Computed values

| Crystal | Space group | System | experimental value | Functional | Remark | Result |
|---|---|---|---|---|---|---|
| Cs2PdBr4 | I4/mmm | - | - | GGA-PBEsol | - | volume 41.0 Å³/atom |
| ordered Sn0.6Ge0.4 | Imm2 | - | - | PET-OMat-S (machine-learned potential) | - | shear modulus (Hill average) 24.39 GPa; Young's modulus (Hill average) 60.98 GPa; Poisson's ratio (Hill average) 0.250; Vickers hardness (empirical estimate) 3.683 GPa; longitudinal speed of sound in a polycrystal 3.714 km/s; transverse speed of sound in a polycrystal 2.144 km/s |
| HfSn2GeO8 | P2/m | - | - | GGA-PBEsol | - | hole mass (harmonic mean over directions) 1.617 m_e; shear modulus (Hill average) 99.84 GPa; Young's modulus (Hill average) 258.4 GPa; Poisson's ratio (Hill average) 0.294; longitudinal speed of sound in a polycrystal 6.805 km/s |
| Ti6CN5 | P-31m | - | - | GGA-PBEsol | without LO-TO splitting | top optical phonon 735 cm-1 |
| MgCd2Te3 | Cmc21 | -1.5% uniaxial strain along [001] | - | HSE | - | computed band gap 2.16 eV |
| La2SeF2Cl2 | R-3m | under uniaxial strain of -1.2% in the [1-100] direction | - | r²SCAN+D3(BJ) | - | lattice constant c 31.27 Å; density 4.905 g/cm³; mean distance to the nearest neighbour 2.664 Å; shortest distance from La to its first shell of neighbours 2.397 Å; longest distance from La to its first shell of neighbours 2.421 Å; mean transverse strain 0.445 % |
| AuCuGa2O4 | P-6m2 | under 8 GPa | - | GGA-PBEsol | - | volume 10.9 Å³/atom |
| TiMoAl | P6_3/mmc | - | - | DFT-LDA | - | volume 14.9 Å³/atom |
| ordered Cs0.25K0.25Rb0.5MgP | I4mm | - | - | r²SCAN | - | computed band gap 2.08 eV |
| benitoite-type BaSi4O9 | - | - | - | r²SCAN+D3(BJ)-ATM | - | mean electronic relative permittivity 2.754; long-wavelength refractive index (mean over directions) 1.659; birefringence (extraordinary less ordinary index) -0.025 |
| Rh (rhodium metal) | P6_3/mmc | -1% equibiaxial strain in (0001) | unstrained Rh (Fm-3m): volume 13.75 Å³/atom (diffraction) | vdW-DF2 | - | volume 15.1 Å³/atom |
| K4SeSO6 | P3m1 | - | - | GGA-PBEsol | - | mean electronic relative permittivity 2.594; long-wavelength refractive index (mean over directions) 1.611; birefringence (extraordinary less ordinary index) -0.046 |
| InCrO2 | R-3m | - | - | GGA-PBEsol | - | density of states within about 0.2 eV of the Fermi level 0.322 states/eV per atom; mean Fermi velocity 2.467 10⁵ m/s; shear modulus (Hill average) 58.07 GPa; Young's modulus (Hill average) 152.3 GPa; elastic constant C11 249.0 GPa; elastic constant C12 103.5 GPa |
| β-NiMn | - | under uniaxial strain of +0.8% in the [110] direction | - | r²SCAN | - | density 7.531 g/cm³; mean distance to the nearest neighbour 2.529 Å; shortest distance from Ni to its first shell of neighbours 2.529 Å; longest distance from Ni to its first shell of neighbours 2.540 Å; mean transverse strain -0.215 % |
| YAgSn | P-6m2 | - | - | optB86b-vdW | - | density of states within about 0.4 eV of the Fermi level 0.404 states/eV per atom |
| AlSF | P4/nmm | - | - | r²SCAN | - | volume 13.8 Å³/atom |